Measurements on NaCrSi2O6 (C2/c) find a = 9.567, b = 8.695, c = 5.263 Å (10 K, neutron powder diffraction, on the paper's own axes). Calculations on ureyite (NaCrSi2O6) with PBE+U yield a lattice constant a of 9.742 Å, a lattice constant b of 8.850 Å, a lattice constant c of 5.351 Å and a β of the conventional cell of 107.7 °.

With vdW-DF-C09, we obtain for Ba2LaSbO6 (R-3) a volume of 16 Å³/atom.

Calculations on Pb2ZrGeO6 (Amm2) (biaxial ε∥ = -2.4%, (100) plane) with DFT-PBEsol yield an energy relative to the unstrained cell of 7.310 meV/atom and a mean in-plane stress, positive in tension of -3.503 GPa.

With DFT (LDA), we obtain for BiSeBr (Pnma) (remark: doubtful) a hole mass (harmonic mean over directions) of 0.595 m_e.

With DFT-r2SCAN, we obtain for SnSi2Ge3 (Cc) (+0.75% biaxial strain in the (001) plane) a volume of 24 Å³/atom.

Calculations on rock-salt ZrN (Fm-3m) (+3% uniaxial strain along [001], other dimensions held) with DFT-r2SCAN yield a density of states at the Fermi level of 0.340 states/eV per atom, a mean Fermi velocity of 9.982 10⁵ m/s, an energy relative to the unstrained cell of 16.60 meV/atom and a uniaxial stress, positive in tension of 13.91 GPa.

With DFT-PBE, we obtain for LiPZr2O6 (P4/mmm) a density of 3.815 g/cm³, a mean distance to the nearest neighbour of 2.202 Å, a lattice constant a of 4.090 Å, a lattice constant c of 8.233 Å and a mean distance from the P site to its 12 nearest neighbours of 2.753 Å.

With DFT-PBE, we obtain for YSc2N3 (P-3m1) a volume of 13 Å³/atom.

With SevenNet-l3i5+D3(BJ) (machine-learned potential), we obtain for Na2SbNbO6 (R-3) a volume of 12 Å³/atom.

With DFT-PBE, we obtain for Li5InP (P4/mmm) (lattice parameters set to Pd5InP values) a density of states within about 0.2 eV of the Fermi level of 0.468 states/eV per atom.

Calculations on NbSi5C3Ge3 (P3m1) with PET-OMat-S (machine-learned potential) (remark: without LO-TO splitting) yield a top optical phonon of 843 cm-1.

Calculations on ordered PbHf0.5Zr0.5O3 (R3m) with AM05 yield a calculated band gap of 3.1 eV.

With DFT-PBEsol, we obtain for CoAl (R-3m) a volume of 12 Å³/atom.

Calculations on TlAlH4 (C2/c) with DFT-PBE yield a calculated smallest direct gap of 1.488 eV.

With PET-OMat-S (machine-learned potential), we obtain for CaMg4Y (P-6m2) (biaxial ε∥ = -1.6%, (0001) plane) a volume of 26 Å³/atom.

With DFT-r2SCAN, we obtain for Mg2ZrGeO6 (Pmm2) a calculated band gap of 3.0 eV.